Simulation summary

r²SCAN+rVV10 shifted to the HSE06 gap gives FrGdCdTe3 (Cmcm) a refractive index at long wavelengths of 2.53, an electronic permittivity of 6.40, a refractive index at 589 nm of 2.81, a birefringence at long wavelengths of 0.155, a birefringence at 589 nm of 0.241 and an onset of direct absorption at 1 per μm of 2.44 eV.
r²SCAN+U shifted to the HSE06 gap predicts that CoSbAsO6 (P-31c) has a refractive index at long wavelengths of 1.97, an electronic permittivity of 3.87, a refractive index at 589 nm of 2.01, a birefringence at long wavelengths of 0.078, a birefringence at 589 nm of 0.078 and a Abbe number of 35.
r2SCAN meta-GGA gives La8RuRh3 (C222) a volume of 33.1 Å³/atom.
r²SCAN+U predicts that Cs2MnO4 (Cc) has an energy above hull of 33 meV/atom and a density of 4.26 g/cm³.
r²SCAN+rVV10 gives Fr2CuCrS4 (Fddd) a sizes of spin moments (with spin-orbit coupling, Cr) of 1.22 μB and a net spin moment (with spin-orbit coupling) of 1.00 μB per formula unit.
r2SCAN meta-GGA predicts that Hf2MnCo2 (Immm) has a nearest neighbours (Co–Co) of 2.36 Å, a nearest neighbours (Mn–Co) of 2.43 Å and a nearest neighbours (Hf–Co) of 2.63 Å.
HSE06 hybrid DFT gives NaBiNiO4 (Imma) a sizes of the largest moments within atomic spheres (Ni) of 1.73 μB.
r2SCAN meta-GGA predicts that Ba2Pt5Ga4 (Fmmm) has a states at the Fermi level per eV per atom of its element (Ba 5d) of 0.28, a states at the Fermi level per eV per atom of its element (Pt 5d) of 0.20, a states at the Fermi level per eV per atom of its element (Ga 4s) of 0.061 and a states at the Fermi level per eV per atom of its element (Ga 4p) of 0.31.
r2SCAN meta-GGA predicts that Sc5Ga2Sn2 (Cmce) has a states at Fermi level with spin-orbit coupling of 0.51 per eV per atom.
r2SCAN meta-GGA predicts that MgAu5Bi (P4/mmm) has an interband ε2 (0.5 eV) of 165, an interband ε2 (0.75 eV) of 95, an interband ε2 (1 eV) of 46, an interband ε2 (1.25 eV) of 23, an interband ε2 (1.5 eV) of 17 and an interband ε2 (2 eV) of 13.
r²SCAN+rVV10 shifted to the HSE06 gap predicts that C8H16Au2N8Pt (P-1) has a computed onset above band gap of 0.03 eV, an onset of direct absorption at 10 per μm of 2.78 eV, a direct absorption at 589 nm of 0.00 per μm and an efficiency of an ideal solar cell 0.5 μm thick by direct absorption of 7.7 %.
HSE06 hybrid DFT gives CsK2Bi (Fm-3m) a computed least direct gap of 1.07 eV, a computed band gap with spin-orbit coupling of 0.57 eV and a computed least direct gap with spin-orbit coupling of 0.57 eV.
r2SCAN meta-GGA predicts that MgCo2In5 (P42/m) has a mean spins with what they induce (Co) of 0.50 μB.
r²SCAN+U gives Li3CoO3 (P-1) a volume of 9.7 Å³/atom.
As measured, TlErP2Se6 (P21) has a band gap of 2.13 eV (powder, diffuse reflectance). r²SCAN+rVV10 predicts that TlErP2Se6 (P21) (remark: 4f levels left out) has a computed band gap of 1.66 eV.
r²SCAN+rVV10 gives RbK2PuI6 (R3) a magnetisation of 0.12 T.
r2SCAN meta-GGA predicts that SrCu2Ga2 (P4/nmm) has a density of 6.27 g/cm³ and a hydrostatic bulk modulus of 69.8 GPa.
r2SCAN meta-GGA predicts that Mn2Pd3Sb (P-3m1) has a mean Bader charge (Mn) of 0.87 e, a mean Bader charge (Pd) of -0.66 e and a mean Bader charge (Sb) of 0.23 e.
r2SCAN meta-GGA gives BiGa3(BO3)4 (R32) an electron effective mass of 1.20 m_e.
r²SCAN+rVV10 predicts that ordered Sr0.5Ca0.5P (P-62m) has an electron mass (in the ab plane) of 1.8 m_e and an electron mass (along c) of 0.16 m_e.
HSE06 hybrid DFT predicts that Rb2SrAs2O6 (C2/m) has a computed least direct gap of 5.14 eV and a computed band gap with spin-orbit coupling of 5.14 eV.
When Rb2Ga2O(BO3)2 (P21/c) is measured, the volume is 15.22 Å³/atom (297 K, diffraction). r2SCAN meta-GGA predicts that Rb2Ga2O(BO3)2 (P21/c) has a volume of 15.2 Å³/atom.
HSE06 hybrid DFT gives RbMnVO4 (P63) a computed least direct gap of 3.77 eV.
r²SCAN+rVV10 predicts that Tl3Tb2YTe6 (C2/m) has an electron density of states mass of 2.9 m_e, an effective density of conduction states at 300 K of 1.2e+20 per cm³, a distance to the next conduction band of 0.22 eV, a hole mass of 0.22 m_e, a hole density of states mass of 0.22 m_e and an effective density of valence states at 300 K of 2.5e+18 per cm³.
r2SCAN meta-GGA gives NiRh2Pt (I-4m2) a reflectance (450 nm) of 72 %, a reflectance (550 nm) of 79 %, a reflectance (633 nm) of 79 % and a reflectance (650 nm) of 79 %.
r2SCAN meta-GGA gives CaCu6Sb4 (P-6) a states at Fermi level with spin-orbit coupling of 0.37 per eV per atom.
HSE06 hybrid DFT predicts that La5MgRe3O16 (P-1) has a computed least direct gap of 1.54 eV.
r²SCAN+rVV10 gives CeSe2I2 (C2/m) a hole mass (at 8° from the normal to the bc plane) of 3.1 m_e, a hole mass (at 8° from c) of 4.8 m_e and a hole mass (along b) of 35 m_e.
r²SCAN+U+rVV10 gives MnVI4 (P2/m) an electron mass within layers of 1.2 m_e, an electron density of states mass of 5.0 m_e, an effective density of conduction states at 300 K of 2.8e+20 per cm³, a distance to the next conduction band of its spin of 0.05 eV, a hole mass of 4.0 m_e and a hole mass within layers of 2.9 m_e.
r2SCAN meta-GGA gives VW2Ir3 (Pmmm) a shear modulus of 180 GPa, a Young's modulus of 458 GPa, a Poisson ratio of 0.28, a density of 19 g/cm³, a hydrostatic bulk modulus of 339 GPa and a universal anisotropy index of 0.85.
r²SCAN+rVV10 gives Cs3H2I (P-3m1) a quadrupole coupling size (I) of 110 MHz and a highest NQR line (I) of 33.0 MHz.
HSE06 hybrid DFT predicts that Ge3As2Te6 (R-3m) has a computed least direct gap of 0.51 eV, a computed band gap with spin-orbit coupling of 0.26 eV and a computed least direct gap with spin-orbit coupling of 0.26 eV.